| compound | symmetry | case | method | result | experiment |
|---|---|---|---|---|---|
| CoTi | - | (110) film, about 12 Å thick | PBE | work function 4.12 eV | - |
| Ru2HgSi | P4/mmm | - | PBE | density of states within about 0.2 eV of the Fermi level 1.066 states/eV per atom; mean Fermi velocity 3.169 10⁵ m/s; shear modulus (Hill average) 82.56 GPa; Young's modulus (Hill average) 216.5 GPa; elastic constant C11 310.5 GPa; elastic constant C12 141.3 GPa | - |
| RuIr(11-20) slab | No. 187 | film thickness 6.8 Å | SevenNet-0 (machine-learned potential) | surface energy 3.06 J/m² | - |
| Pb2SSe | R-3m | (11-20) surface, 8.5 Å film | HSE06 | calculated band gap 1.79 eV | bulk PbS0.5Se0.5 (alloy, Fm-3m): band gap = 0.33 eV (300 K) |
| Zr6CN5 | No. 10 | neutral carbon on the nitrogen site (C_N) (site 2 of 3), supercell size: 24 atoms, reference: pure elements | PET-OMat-S (machine-learned potential) | formation energy 1.56 eV | - |
| Bi3SbSe6 | - | 2D sheet | PBEsol | mean distance to the nearest neighbour 2.845 Å; height between the outermost atoms 6.966 Å; lattice constant a 4.082 Å; lattice constant b 7.080 Å; mean distance from Se to its 3 nearest neighbours 2.891 Å | - |
| Ba2In2O5 | Ima2 | neutral In vacancy (6-fold site), 36-atom cell | PBEsol | mean outward shift of the defect site's first shell of neighbours 0.172 Å; largest shift of a host atom 0.329 Å | - |
| WC-type tantalum(III) nitride(11-20) slab | - | film thickness 8.8 Å | revPBE | density of states within about 0.2 eV of the Fermi level 0.502 states/eV per atom | - |